Crystal	Symmetry	Case	Method	Result	experiment
NaZnP	P4/nmm	-	r2SCAN meta-GGA	formation energy from the elements -0.53 eV/atom	-
Fe₂LiKO₄	P6₃22	-	r2SCAN meta-GGA	average volume per atom 15.4 Å^3/atom	-
Mo₂NbTe₅I	R3m	-	HSE06 with spin-orbit coupling	E_g,dir − E_g (HSE06+SOC) 0.00 eV; HSE06 band gap reduction due to spin-orbit coupling 0.15 eV	-
ErRh2Si	Cmcm	no spin	DFT (PBE)	compression modulus 148 GPa	-
Sn₂Ca₃NaK	R3m	-	r2SCAN meta-GGA	average volume per atom 33.1 Å^3/atom	-
Cu₄Cs₄S₅	Cmmm	-	r2SCAN meta-GGA	relative contribution of sulfur p orbitals to the density of states at the Fermi energy 56 %	-
Co₂As₂O₇	P1	-	r²SCAN+U	average volume per atom 12.3 Å^3/atom	Co2As2O7 (P-1): volume 11.81 Å³/atom (295 K, diffraction)
FeMn₂V₂	P4/nmm	-	r2SCAN meta-GGA	largest atomic magnetic moment 3.43 μB; saturation magnetization 0.77 T; magnitude of the spin polarisation P at the Fermi energy 28 %	-
Sc6ZrGe	P-6m2	-	r2SCAN meta-GGA	theoretical bandgap energy 0.00 eV	-
PtBi2	P31m	-	DFT (PBE)	average volume per atom 27.2 Å^3/atom	PtBi2 (Pa-3): volume 25.09 Å³/atom (diffraction)
Sr2BN2(N3)	R-3m	-	r²SCAN+rVV10	crystallographic density D_x 2.97 g/cc; ΔE vs. competing phases 58 meV/atom; cohesive energy E_c 5.11 eV/atom	-
VNbO₄	Cmmm	-	r2SCAN meta-GGA	magnetization M 0.00 μB per atom	-
BiGdRa₂O₆	Fm3̄m	compare: elements	DFT (PBEsol)	volume V from the PBE functional revised for solids (PBEsol) 16.41 Å^3/atom; PBEsol formation enthalpy ΔH_f at 0 K -2.426 eV/atom; maximum atomic moment m_max at the PBEsol level 6.74 μB	-
rubidium tetracyanoborate (RbBC₄N₄)	I4₁/a	-	r2SCAN meta-GGA	formation energy from the elements -0.03 eV/atom	-
Sn₅Sr₃	Cmcm	-	DFT (PBE)	formation energy from the elements -0.57 eV/atom	-
rubidium hydroxide (RbOH)	Ima2	-	r2SCAN meta-GGA	magnetization M 0.00 μB per atom	-